First-principles data

Calculations on tetragonal SrRh4P3 (P4/mmm, no. 123) with DFT (PBEsol) yield a density of states within about 0.2 eV of the Fermi level of 0.342 states/eV per atom, a shear modulus (Hill average) of 67.41 GPa, a Young's modulus (Hill average) of 171.1 GPa, an elastic constant C11 of 277.4 GPa, an elastic constant C12 of 142.1 GPa and an elastic constant C13 of 72.29 GPa.
With DFT (PBEsol), we obtain for trigonal MgZn2Sb2 (P-3m1, no. 164) (remark: without LO-TO splitting) a highest zone-center phonon frequency of 194 cm-1.
Calculations on cubic PtTe2 (Pa-3, no. 205) with HSE06 hybrid DFT yield a computed band gap of 0.0 eV. In experiments on PtTe2 (layered 1T, P-3m1), the band gap is 0.5 eV (monolayer, scanning tunneling spectroscopy).
With MACE-MPA-0 (machine-learned potential), we obtain for rhombohedral ordered Ge0.8Sn0.2 (R3m, no. 160) a lowest optical phonon at the zone centre (negative if imaginary) of 37.02 cm⁻¹.
Calculations on monoclinic ordered Cs0.5Rb0.5H2N (Pm, no. 6) with PET-OMAD-S (machine-learned potential) yield a bulk modulus of 12 GPa.
With r2SCAN meta-GGA, we obtain for rhombohedral ordered MgS0.5Te0.5 (R3m, no. 160) (+1.5% shear strain between [1-100] and [0001]) a mean distance to the nearest neighbour of 2.561 Å, a shortest distance from Te to its first shell of neighbours of 2.715 Å and a longest distance from Te to its first shell of neighbours of 2.788 Å.
With r2SCAN meta-GGA, we obtain for TiMoN2 (I41/amd) (on the lattice of TiNbN2) a density of states within about 0.2 eV of the Fermi level of 0.623 states/eV per atom.
Calculations on Hf3ZrZn2In2 (I4mm) with DFT (PBEsol) yield a density of states within about 0.4 eV of the Fermi level of 0.781 states/eV per atom, a shear modulus (Hill average) of 51.75 GPa, a Young's modulus (Hill average) of 134.5 GPa, a highest zone-centre vibration of the computed cell of 204.6 cm⁻¹, an energy of mixing from Zr2ZnIn and Hf2ZnIn in the P4/mmm structure of -1.450 meV/atom and a Poisson's ratio (Hill average) of 0.299.
Calculations on monoclinic ordered LuTa0.5Nb0.5O4 (P2, no. 3) with r2SCAN meta-GGA yield a volume of 12 Å³/atom.
With HISS, we obtain for orthorhombic ordered Cd0.5Hg0.25Zn0.25S0.25Te0.75 (Amm2, no. 38) a hole mass (harmonic mean over directions) of 0.216 m_e and an energy of mixing from Cd3ZnSTe3 and Hg3ZnSTe3 in the Amm2 structure of -10.83 meV/atom.
Calculations on tetragonal TaPO5 (P4/nmm, no. 129) (at 5 GPa) with r2SCAN meta-GGA yield a lowest optical phonon at the zone centre (negative if imaginary) of -85.26 cm⁻¹, a mean electronic relative permittivity of 3.782, a long-wavelength refractive index (mean over directions) of 1.945 and a birefringence (extraordinary less ordinary index) of 0.078.
Calculations on cubic YZrIn2 (Fm-3m, no. 225) with WC yield a volume of 24 Å³/atom.